Mg2CdHgZn2Te6 (P2), +2.4% biaxial strain in the (001) plane, other dimensions held by r²SCAN → computed lowest direct bandgap 0.839 eV
CaAl2Si2-type BaCd2As2, at 2 GPa by r²SCAN → computed lowest direct bandgap 0.834 eV; vs measured: BaCd2As2 (P-3m1) at ambient pressure: band gap 0.73 eV (powder, photoluminescence)
scandium indium yttrium nitride (Sc2InYN4) (Cmmm) by HSE → computed lowest direct bandgap 1.840 eV
r-BN, -1% uniaxial strain along [11-20] by rev-vdW-DF2 → computed lowest direct bandgap 4.684 eV; vs measured: BN (hexagonal layered, P63/mmc): smallest direct gap 6.36 eV (film, 300 K, photocurrent excitation spectroscopy)
barium lead lutetium oxide (BaPbLu4O8) (Amm2), +3% biaxial strain in the (001) plane, other dimensions held by HSE → computed lowest direct bandgap 4.107 eV
zinc-blende BeS (F-43m), -2% biaxial strain in the (111) plane by LDA → computed lowest direct bandgap 5.067 eV
cesium rubidium silver antimonide (CsRbAgSb) (Ama2), -1.5% biaxial strain in the (001) plane by LDA → computed lowest direct bandgap 1.091 eV
BSF (Amm2) by DD-r2SCANH → computed lowest direct bandgap 5.750 eV
BeZn3S4 (I-42m) by r²SCAN → computed lowest direct bandgap 3.372 eV
magnesium titanium fluoride (MgTiF6) (C2/m) by r²SCAN → computed lowest direct bandgap 5.186 eV
GeBi2Te4 (R-3m) by HSE → computed lowest direct bandgap 1.054 eV; vs measured: band gap 0.2 eV
barium tungsten sulfide (BaWS4) (I4_1/a) by r²SCAN → computed lowest direct bandgap 1.848 eV
potassium lutetium selenide (KLuSe2) (P-3m1) by rev-vdW-DF2 → computed lowest direct bandgap 2.325 eV
scandium indium aluminum nitride (ScInAl2N4) (C2/m), +1.6% biaxial strain in the (100) plane by evGW@r2SCAN → computed lowest direct bandgap 3.968 eV
strontium gold bismuth oxide (Sr2AuBiO6) (C2/m), -0.8% biaxial strain in the (010) plane by r2SCAN+D3(BJ)-ATM → computed lowest direct bandgap 1.938 eV
ordered In0.5Ga0.5Te (P3m1), +2.4% biaxial strain in the (0001) plane, other dimensions held by HSEsol → computed lowest direct bandgap 0.446 eV